We ran DFT (PBE) on orthorhombic AgAl in No. 59 (ε_biax = +1.2% in the (010) plane) and found that its lowest zone-centre optic mode frequency (negative when imaginary) is 92.24 cm-1. We ran DFT (PBE) on PrFe6Si6 in P6/mmm and found that its lattice parameter along the a axis is 4.983 Å and its cell parameter along the c axis is 7.925 Å. When orthorhombic ZrCrS2 in No. 25 is calculated with DFT (PBE) (remark: not the ground state), the magnetic moment per atom is 0.55 Bohr magnetons per atom. When hexagonal Na2S in No. 194 (at 4 GPa) is calculated with DFT (PBE), the volume change is -11.15 %. When zinc-blende AlP is calculated with DFT-LDA, the V/N is 20.1 A^3/atom. When tetragonal ordered HfSn0.25Ge0.25Si0.5O4 in No. 115 (ε_biax = +1.5% in the (001) plane) is calculated with PET-OMat-S+D3(BJ) (machine-learned potential), the V/N is 11.9 A^3/atom. We ran PET-OMAD-S (machine-learned potential) on an isolated sheet of GeSe (uniaxial Δa/a0 = +1.2%, with a the shortest lattice vector) and found that its E_strained − E_unstrained is 0.470 meV atom⁻¹ and its uniaxial membrane stress (negative in compression) is 0.321 N/m. We ran r2SCAN meta-GGA on tetragonal ordered PbZr0.5Ti0.5O3 in No. 123 (starting from the P4/mmm structure) and found that its direction-averaged hole mass mh (harmonic mean) is 0.470 m₀. We ran revPBE+D3(BJ) on 1T-SnSe2 in P-3m1 and found that its V/N is 24.7 A^3/atom. When SnSe2 (P-3m1) is measured, the volume is 25.64 Å³/atom (diffraction). We ran PET-OMat-S (machine-learned potential) on SbGaAl2N4 in P3m1 (remark: without LO-TO splitting) and found that its top zone-centre optical mode is 716 cm-1. When Pb5Ge3Si2 in Cm is calculated with PET-MAD-S 1.6 (machine-learned potential) (remark: without LO-TO splitting), the top zone-centre optical mode is 342 cm-1. When zinc-blende BP (uniaxially strained by -3% along [110]) is calculated with CHGNet 0.3.0 (machine-learned potential), the E_strained − E_unstrained is 1.986 meV atom⁻¹ and the uniaxial stress (+ tensile, − compressive) is -1.901 GPa.